Calculated properties

We ran PBEsol on cubic KF [Fm-3m, cubic] and found that its elastic tensor component C33 is 69.7 GPa, its elastic tensor component C44 is 13.6 GPa and its elastic tensor component C66 is 13.6 GPa. In the lab, KF (Fm-3m) shows a C44 of 12.5 GPa (single crystal, 300 K).
When monoclinic Cu6Sn5 is calculated with r2SCAN, the lattice parameter a is 10.980 Å, the unit-cell parameter b is 7.285 Å and the length of lattice vector c is 9.826 Å. Measurements on it find a = 11.022, b = 7.282, c = 9.827 Å (on the paper's own axes).
We ran PBE+D3 on tetragonal CsO2 and found that its V/N is 23.6 Å³ per atom. Experimentally, it has a volume of 24.55 Å³/atom (diffraction).
When rhombohedral CoTiO3 [R-3, rhombohedral] is calculated with PBE+U (remark: the highest of several in any direction), the LO phonon frequency at Γ is 718 cm⁻¹.
When PdCrO2 [R-3m] is calculated with PBEsol, the G_iso is 64.2 GPa, the orientation-averaged Young's modulus is 173 GPa, the Poisson's ratio (polycrystalline average) is 0.344, the elastic tensor component C11 is 220 GPa, the elastic tensor component C12 is 107 GPa and the elastic tensor component C13 is 162 GPa.
We ran PBE on Cs2AgBiBr6 [Fm-3m] and found that its E_f is -1.15 eV/atom.
When kalininite (ZnCr2S4) is calculated with LDA, the elastic tensor component C33 is 153 GPa, the elastic tensor component C44 is 38.5 GPa and the elastic tensor component C66 is 38.5 GPa.
We ran HSE06+D3 on alpha-Bi2Mo3O12 (remark: D3 may have made this false; of the electrons alone, at long wavelengths) and found that its optical refractive index is 2.17 and its Δn is 0.128.
We ran HSE06+D3 on GaCl3 [C2/m] and found that its V/N is 28.6 Å³ per atom. In experiments on it, the volume is 29.31 Å³/atom (diffraction).
When Heusler Ni2HfAl [Fm-3m] is calculated with PBEsol, the net magnetization is 0.00 μ_B/atom.
When monoclinic KSi2P3 [C2/c, monoclinic] is calculated with rev-vdW-DF2, the E_f is -0.38 eV/atom.
We ran LC-ωPBE on orthorhombic LaFeO3 (r2SCAN+U relaxed structure) and found that its theoretical direct band gap is 8.89 eV.